First-principles data

Measurements on C3H3IO2 (Cmce) at ambient pressure find a volume of 13.97 Å³/atom (213 K, diffraction). According to HSE06+D3(BJ), C3H3IO2 in Cmce (at 1.5 GPa) has a volume of 12.0 Å³/atom. According to PBEsol, Cl6Na3Y in No. 148 has a shear modulus (Hill average) of 9.48 GPa, a Young's modulus (Hill average) of 24.90 GPa, an elastic constant C11 of 31.12 GPa, an elastic constant C12 of 14.95 GPa and an elastic constant C13 of 17.96 GPa. At the PET-MAD-S 1.6 (machine-learned potential) level, AuLiP2Sr2 in No. 25 shows a formation energy of -1.06 eV/atom. According to rVV10, C6H12N2PdS4 in P-1 (-1% biaxial strain in the (100) plane) (remark: doubtful) has an electron effective mass of 6.13 m_e. At the r2SCAN level, AlLiS4Si in No. 82 shows an electron effective mass of 0.50 m_e. According to PET-MAD-S 1.6 (machine-learned potential), BaCaClP in No. 160 has a shear modulus (Hill average) of 16.95 GPa, a Young's modulus (Hill average) of 43.42 GPa, an elastic constant C11 of 59.00 GPa, an elastic constant C12 of 23.36 GPa, an elastic constant C13 of 20.60 GPa and an elastic constant C33 of 50.93 GPa. At the PBEsol+D3(BJ) level, Cs4Rb2SbP in P-6m2 shows a formation energy of -0.35 eV/atom. At the rVV10 level, C2H6Br5SeTa in No. 36 (+0.8% biaxial strain in the (100) plane) shows a hole mass (harmonic mean over directions) of 2.289 m_e, an energy relative to the unstrained cell of 0.193 meV/atom and a mean in-plane stress, positive in tension of 0.202 GPa. According to r2SCAN, Cu7LiO4 in No. 12 has a formation energy of -0.69 eV/atom. According to HSE03, WY2 in No. 139 (at 2 GPa) has a lowest optical phonon at the zone centre (negative if imaginary) of 104.4 cm⁻¹. At the OFR2 level, palmierite-type K2Mo2O8Pb shows a calculated smallest direct gap of 3.405 eV. At the BEEF-vdW level, Be3CdS7Zn3 in No. 160 (remark: doubtful: it includes the strain energy of another functional's geometry) shows a formation energy of -0.86 eV/atom. According to PET-OMAD-S (machine-learned potential), ordered Hf1.5Ti0.5BiAs in No. 156 has a bulk modulus of 106 GPa. According to PBEsol, CoPd5 in P-62m (spins 120° spiral) has a density of states within about 0.4 eV of the Fermi level of 1.579 states/eV per atom, a largest spin moment on one atom of 2.173 μB and an energy relative to the parallel start of 91.96 meV per Co atom. At the LDA level, AgBiMn in No. 129 shows a magnetic moment of 0.00 μB/atom. In the lab, unstrained CaNNi (P42/mmc) shows a volume of 14.98 Å³/atom (diffraction). At the PBEsol level, CaNNi in No. 123 (+0.8% uniaxial strain along [001]) shows a volume of 14.6 Å³/atom.